Calculated properties

Compound	Space group	Case	measured	Method	Remark	Result
Sc2ReC2	C2/m, #12	-	-	r2SCAN+rVV10	-	computed band-gap energy 0.00 eV
demicheleite-(Cl) (BiSCl)	Pnma, #62	-	-	r2SCAN+rVV10	without LO-TO splitting	ω_max(Γ) 291 1/cm
K3NaH4	R-3m, #166	-	-	HSE06	-	computed band-gap energy 4.47 eV
CaBAsO5	P31	-	-	r2SCAN	-	magnetic moment per atom 0.00 μB/atom
NiAs-type PdTe	-	wavelength: 633, thickness: 10	-	r2SCAN, from the optical spectrum	-	plasma frequency ω_p of the free electrons 5.77 eV
LiSr2CuH6	Pm-3m, #221	-	-	r2SCAN+rVV10	-	formation enthalpy -0.51 eV per atom
ScIr2Si2	I4/mmm, #139	-	-	linear response in PBEsol	-	λ_e-ph 0.35
Pb3IF5	P4/nmm	-	-	r2SCAN+rVV10	-	volumetric mass density 7.72 g/cc; energy above the convex hull of competing phases 15 meV per atom; cohesion energy 3.97 eV per atom
Ca2HfS4	Pbam, #55	-	-	HSE06	-	computed smallest direct gap 2.31 eV
RbFeS2	C2/c	-	-	r2SCAN+rVV10, averaged at 300 K	-	average hole effective mass 1.34 m0
BaSr2Ge2N2	P21/m, #11	-	-	r2SCAN+rVV10	-	average volume per atom 23.2 Å³/atom
LiThCd2	Fm-3m, #225	-	-	PBEsol	-	average volume per atom 23.6 Å³/atom
CaAu2	P6/mmm, #191	-	-	PBEsol	-	formation enthalpy -0.66 eV per atom
CaLa2O3Te	C2/m	-	-	r2SCAN	-	average volume per atom 20.6 Å³/atom
CsIO3	Pmn21	-	CsIO3 (R3m): band gap 4.2 eV (powder)	G0W0 with spin-orbit coupling	-	computed band-gap energy 5.09 eV
Zn2SnGeN4	Pmn21, #31	temperature: 300, mass of: Ge, mass: 118.7	-	Boltzmann equation in r2SCAN, with Ge's mass set to 118.7	-	share of κ_lat due to interband phonon tunnelling at 300 K (r2SCAN, Boltzmann equation, mass substitution on one element) 0.0 %; Γ_4ph/Γ_total of heat-carrying phonons at 300 K (r2SCAN, BTE, mass of one element changed) 4 %; mean free path Λ_50 at which the normalized cumulative κ_lat reaches 0.5 (r²SCAN BTE, one element's mass modified, T = 300 K) 336.8 nm
Bi2NbSbO8	C2	-	-	r2SCAN+rVV10	-	magnetic moment per atom 0.00 μB/atom
RbSnAs	P63mc, #186	-	-	r2SCAN+rVV10 with independent particles and r2SCAN+rVV10's gap, at long wavelengths	-	IPA birefringence Δn(0) in the static limit 0.336; n(0) (IPA) 3.11
GaRhO3	P63/mmc	temperature: 300	-	Boltzmann equation in r2SCAN	-	average lattice thermal conductivity at 300 K (r2SCAN) 65.1 W/(m K); smallest eigenvalue of the κ_L tensor at 300 K (r2SCAN-BTE) 32.47 W/(m K); highest-to-lowest directional ratio of lattice thermal conductivity κ_l at 300 K obtained by solving the BTE with r2SCAN force constants 2.51; average phonon linewidth-to-frequency ratio at 300 K from the Boltzmann transport equation with r2SCAN 0.5 %; fractional contribution of intermode tunnelling to κ_ph at T = 300 K from the phonon Boltzmann equation in r2SCAN 0.0 %
KNa3Cl4	Pm-3m, #221	-	-	r2SCAN, of the electrons alone, at long wavelengths	-	real part of the refractive index 1.535; double refraction 0.000
NH4BiI4	C2	-	-	HSE06+D3	-	magnetic moment per atom 0.00 μB/atom
In2(BF4)F	P-1, #2	-	-	HSE06	-	computed smallest direct gap 3.59 eV
BaBr3	P-1, #2	-	-	r2SCAN+rVV10	-	average volume per atom 35.0 Å³/atom
cubic ThO2	-	-	-	r2SCAN+rVV10	-	magnetic moment per atom 0.00 μB/atom